First-principles data

We ran PET-OMAD-S+D3(BJ) (machine-learned potential) on AlInPAs (R3m, rhombohedral) and found that its mean atomic volume is 23.4 Å³ per atom.
We ran PBEsol on CoBaOSe (Cmcm, orthorhombic) (-1.2% (001) biaxial strain) and found that its mean atomic volume is 19.3 Å³ per atom.
We ran PBEsol on La2Zr2O7 (Fd-3m) (-3% uniaxial strain along [110]) and found that its mean atomic volume is 13.9 Å³ per atom. Experiment gives unstrained La2Zr2O7 (Fd-3m) a volume of 14.35 Å³/atom (diffraction).
We ran rSCAN on a two-dimensional structure of AlBP2 and found that its valence band maximum below the vacuum level is 5.49 eV.